DFT results

DFT-PBEsol run on Cu2Sb-type MnAlGe (space group P4/nmm), Sn substituting for Ge, 12.5% Sn finished: N(E) within ~0.4 eV of E_F = 0.543 states/eV per atom, spin polarization near E_F = -37.85 %, total magnetization of the cell = 14.01 Bohr magnetons, maximum atom-resolved spin moment = 1.866 Bohr magnetons
vdW-DF2 run on ZnHgSe2 (space group Cm) finished: heat of formation = -0.4 eV atom⁻¹
DFT-r2SCAN run on Cu3SiTi2 (space group #194), (10-10)-oriented surface, 4.2 Å film (remark: doubtful) finished: γ_surf = 2.1 J/m²
r2SCAN+SOC run on In4Pd2Rh (space group #139), neutral vacant In site, 28-atom cell finished: N(E) within ~0.4 eV of E_F = 0.442 states/eV per atom
DFT-r2SCAN run on Co5Fe8Ni3 (space group #99), Ru replacing Fe (site 8 of 8), 6.25% Ru finished: N(E) within ~0.4 eV of E_F = 0.762 states/eV per atom, spin polarization near E_F = -64.71 %, total magnetization of the cell = 69.73 Bohr magnetons, maximum atom-resolved spin moment = 3.180 Bohr magnetons
DFT-r2SCAN run on CuF6Rh (space group #163) finished: cell length a = 4.794 Å, c = 9.016 Å
HSE12 run on ordered In0.6Ga0.4Te (space group #139), (110)-oriented surface, 6.1 Å film finished: WF = 4.5 eV
AM05 run on TiTaW2 (space group F-43m), (110) surface, 6.7 Å film finished: WF = 4.3 eV
DFT-HSE06 run on AuMgPdZn (space group #216), (110)-oriented surface, 6.6 Å film (remark: doubtful: it includes the strain energy of another functional's geometry) finished: γ_surf = 1.0 J/m²
vdW-DF-cx run on AuNi2Zr2 (space group #127), (100)-oriented surface, 10.4 Å film finished: N(E) within ~0.2 eV of E_F = 0.724 states/eV per atom
DFT-HSE06 run on K2NiO2 (space group #139), (110)-oriented surface, 5.5 Å film finished: VBM depth below vacuum = 5.1 eV
DFT-HSE06 run on SeSnTe (space group #5) finished: calculated band-gap energy = 0.9 eV
MACE-MPA-0+D3(BJ) (machine-learned potential) run on Al4GaLa3O12 (space group #8) finished: heat of formation = -3.2 eV atom⁻¹
DFT-PBEsol run on K5AuI4 (space group I4/mmm), neutral K vacancy (next to 6 I), 30-atom cell finished: total magnetization of the cell = 1 Bohr magnetons, maximum atom-resolved spin moment = 0.274 Bohr magnetons
DFT-r2SCAN run on Ir2RhTe6 (space group #12), Bi replacing Te (next to 3 Ir), 8.33% Bi finished: cell length a = 20.06 Å, length of lattice vector b = 4.043 Å, c = 5.420 Å, mean dopant–neighbour distance over the 3 closest atoms = 2.798 Å, lattice volume change on a per-atom basis = 0.726 %
DFT-r2SCAN run on Ba4I2PdSe (space group #10), neutral vacant Ba site (next to 3 I, 1 Pd and 2 Se), 32-atom cell finished: average outward displacement of the defect's nearest neighbors = 0.149 Å, largest displacement of a host atom = 0.234 Å
optB88-vdW run on Al6Ge2Pd (space group #157) finished: N(E) within ~0.4 eV of E_F = 0.319 states/eV per atom
DFT-r2SCAN run on Y6GaSn2 (space group P-62m), (10-10) surface, 14.2 Å film finished: WF = 3.0 eV
r2SCAN+rVV10 run on AsFeMn (space group #216) (remark: doubtful) finished: N(E) within ~0.4 eV of E_F = 0.712 states/eV per atom, spin polarization near E_F = 89.29 %, maximum atom-resolved spin moment = 3.475 Bohr magnetons; vs measured: AsFeMn (tetragonal, P4/nmm): ordered moment 3.6 μB (for Mn, 290 K)
DFT-HSE06 run on Hf4Rh3Zn (space group I4/mmm) (remark: doubtful: it includes the strain energy of another functional's geometry) finished: heat of formation = -0.8 eV atom⁻¹
PET-OMAD-S (machine-learned potential) run on Au2BaP4 (space group #70) finished: average volume per atom = 22 Å3/atom; vs measured: volume 22.54 Å³/atom (293 K, diffraction)
MACE-MPA-0+D3(BJ) (machine-learned potential) run on O3SnSr (space group #167) finished: heat of formation = -2.5 eV atom⁻¹
vdW-DF-C09 run on CrF6FeTl2 (space group #139) finished: maximum atom-resolved spin moment = 3.668 Bohr magnetons
DFT-r2SCAN run on AlGaIn2Sb4 (space group #38) finished: cell length a = 4.491 Å, length of lattice vector b = 8.972 Å, c = 12.74 Å